Calculated properties

PET-MAD-S 1.6+D3(BJ) (machine-learned potential) predicts that GeBiTe3 [P-31m] has an average volume per atom of 33.3 A^3/atom.
BEEF-vdW predicts that MgZrPd2 [Cmcm] has an average volume per atom of 18.5 A^3/atom.
PBEsol predicts that PtCu4Ag [C2/m] has an average volume per atom of 12.9 A^3/atom.
PBEsol predicts that Sn8Ge4Pb3Si [Pm] has an average volume per atom of 31.8 A^3/atom.
r2SCAN predicts that Cr3Pt5 [Cmmm] has an average volume per atom of 14.8 A^3/atom.
r2SCAN predicts that Fe4NiGa2 [C2/m] has an average volume per atom of 12.0 A^3/atom.
SevenNet-l3i5 (machine-learned potential) gives Y8FeSb3Te4 [R-3m] an average volume per atom of 29.7 A^3/atom.
PBEsol predicts that Cs2MoOCl5 [I4mm] has an average volume per atom of 29.1 A^3/atom.
r2SCAN predicts that CrMo3Fe2 [Amm2] (remark: doubtful) has an average volume per atom of 13.8 A^3/atom.
PBEsol predicts that Sr4Pt2Cd6Al5Ga3 [Fmm2] has an average volume per atom of 22.3 A^3/atom.
In the lab, CsO3Cl (R3m) shows a volume of 19.67 Å³/atom (298 K, diffraction). SevenNet-0 (machine-learned potential) predicts that CsO3Cl [R3m] has an average volume per atom of 21.4 A^3/atom.
AM05 gives Sr4IrS6 [R-3c] an average volume per atom of 23.2 A^3/atom.
r2SCAN gives Nb12AlSi5C6 [P-62m] an average volume per atom of 14.0 A^3/atom.
PET-OMAD-S (machine-learned potential) gives Rh5Pt [P4/mmm] an average volume per atom of 13.7 A^3/atom.
r2SCAN gives Hg2Zn3Se5 [Imm2] an average volume per atom of 25.2 A^3/atom.
PBEsol predicts that HgHfTiAg [Cmm2] has an average volume per atom of 18.7 A^3/atom.
mBEEF gives Nb2TaV2Al [C2/m] an average volume per atom of 15.8 A^3/atom.
When YAlSi (Cmcm) is measured, the volume is 19.57 Å³/atom (diffraction). r2SCAN gives YAlSi [P-62m] an average volume per atom of 19.5 A^3/atom.
HSE06 predicts that Ni2ZnSn4 [C2/m] has an average volume per atom of 19.4 A^3/atom.
MACE-MPA-0 (machine-learned potential) predicts that PdCu2Sn4 [R-3m] has an average volume per atom of 21.2 A^3/atom.
MS1 gives L12 Pt3Al an average volume per atom of 14.3 A^3/atom.
PBEsol gives Li4CaSc3 [Cmmm] an average volume per atom of 22.6 A^3/atom.
PBEsol predicts that Sc2CrC2 [C2/m] has an average volume per atom of 13.0 A^3/atom.
MACE-MPA-0 (machine-learned potential) gives LaAgO [P4/nmm] an average volume per atom of 21.3 A^3/atom.